compound, space group, functional, remark, result, expt.
Fe4O5, Cmcm, B3LYP, perhaps far from converged in the k-mesh, elastic modulus C33 244 GPa; elastic modulus C44 73.5 GPa; elastic modulus C66 65.6 GPa, -
dhcp La, P63/mmc, PBE, -, rigidity modulus μ of the isotropic aggregate 15.6 GPa; E (polycrystalline average) 38.8 GPa; orientation-averaged Poisson's ratio 0.241; elastic modulus C11 47.3 GPa; elastic modulus C12 17.2 GPa; elastic modulus C13 10.9 GPa, "shear modulus = 15.2 GPa (polycrystal, 298 K), Young's modulus = 36.6 GPa (dhcp, 300 K), Poisson's ratio = 0.28 (polycrystal, 295 K)"